TaSiC2 (space group P-4m2); vdW-DF2; DOS within ~0.2 eV of EF: 0.619 states/eV per atom; average Fermi velocity: 3.563 10⁵ m/s
Sc2PdSb3 (space group P-4m2), biaxially strained by -1.5% in the (001) plane; SevenNet-l3i5 (machine-learned potential) (remark: doubtful: it relaxed to a cell whose proportions differ from the given one's by over 8%); strain energy per atom: 4.639 meV/atom; average of the two in-plane principal stresses (tension taken as positive): -2.192 GPa
FeB-type MnB (space group Pnma), -0.75% biaxial strain in the (010) plane; SCAN; DOS within ~0.2 eV of EF: 0.208 states/eV per atom; spin polarization near the Fermi level: -25.02 %; largest atomic spin magnetic moment: 2.256 μ_B
FeRhCu (space group P4/nmm), same cell size and shape as FeRhPd; DFT-r2SCAN; net magnetic moment μ: 1.1 μB per atom
NaMgYI6 (space group P312); AM05 (remark: doubtful: it includes the strain energy of another functional's geometry); ΔEf: -1.5 eV per atom
Rb3ErV2O8 (space group P-3m1), +1.2% biaxial strain in the (11-20) plane; DFT-PBEsol (remark: not the ground state); net magnetic moment μ: 0.2 μB per atom
Li2Lu2Pd2SnSi (space group R3m); DFT-r2SCAN; ρ: 8.822 g cm⁻³; average nearest-neighbor distance: 2.731 Å; cell length a: 4.584 Å; c: 22.45 Å; mean Sn-site bond distance (CN = 8): 2.838 Å
Ag4In4Se5S3 (space group P1), biaxially strained by -2% in the (001) plane; DFT-r2SCAN; strain energy per atom: 4.294 meV/atom; average of the two in-plane principal stresses (tension taken as positive): -1.233 GPa
SnGeSSe3 (space group P21/m), biaxially strained by +3% in the (100) plane; rev-vdW-DF2 (remark: doubtful: it relaxed to a cell whose proportions differ from the given one's by over 8%); strain energy per atom: 14.33 meV/atom; average of the two in-plane principal stresses (tension taken as positive): 2.846 GPa
Pb2SnS3 (space group Amm2), [001] axis strained uniaxially by -1%; r2SCAN+rVV10 (remark: doubtful); directional harmonic mean hole mass ⟨1/mh*⟩⁻¹: 0.242 m_0
TlI-type stannous sulfide, biaxially strained by +1% in the (001) plane; SCAN+rVV10; volume per atom: 24 Å^3/atom [measured: unstrained SnS (Pnma): volume = 24.19 Å³/atom (diffraction)]
CdInAsTe (space group R3m); DFT-PBEsol; ΔEf: -0.3 eV per atom
Ba2MgSeO6 (space group Fm-3m); GW (G0W0@r2SCAN); computed band gap Eg: 3.1 eV
CsAgGeF6 (space group P312); DFT-HSE06; ΔEf: -2.5 eV per atom
ScZn2Ga (space group Cmcm); PET-OMat-S (machine-learned potential); lowest zone-centre optic mode frequency (negative when imaginary): 78.25 cm-1
Tl2SCl4Br2 (space group I4/mmm); DFT (LDA); volume per atom: 24 Å^3/atom
PbMgS2 (space group P3m1), 2 GPa; DFT-PBEsol; directional harmonic mean hole mass ⟨1/mh*⟩⁻¹: 0.588 m_0
BaPbHf2O6 (space group Pmm2); SevenNet-l3i5 (machine-learned potential) (remark: without LO-TO splitting); top zone-centre optical mode: 687 cm-1
orthorhombic lanthanum orthotantalate, [100] axis strained uniaxially by +1.5%; DFT-PBEsol (remark: doubtful); directional harmonic mean hole mass ⟨1/mh*⟩⁻¹: 2.335 m_0
Sn4Se3Te, sheet, on the lattice of Ge4Se3Te; GW (G0W0@r2SCAN) (remark: doubtful: the cells may differ in a second way, such as a distortion that only some of them made, so their differences needn't come from the stated change); computed Eg^dir: 0.839 eV
LaY3As4 (space group Cmmm); PET-OMat-S (machine-learned potential); arithmetic mean of the Voigt and Reuss shear moduli: 43.92 GPa; Hill Young's modulus EH: 108.9 GPa; Poisson's ratio (Voigt–Reuss–Hill average): 0.239; longitudinal wave velocity of the polycrystalline aggregate: 4.771 km/s; S-wave velocity of the polycrystalline material: 2.793 km/s; θD from the mean sound velocity: 311.2 K
C16H30Si2 (space group P-1); r2SCAN+D3(BJ) (remark: doubtful: two programs disagree under rVV10); cell length a: 6.209 Å; c: 8.815 Å [measured: a = 6.363, b = 8.963, c = 9.157 Å (single crystal, 178 K, single-crystal X-ray diffraction, on the paper's own axes)]
C5H10CdN4O4S2 (space group P212121), 4 GPa; rVV10; electron band mass: 3.30 m_0
MnFePt3Ni3 (space group C2/m); r2SCAN-L; DOS within ~0.2 eV of EF: 0.633 states/eV per atom; spin polarization near the Fermi level: -38.25 %; largest atomic spin magnetic moment: 3.608 μ_B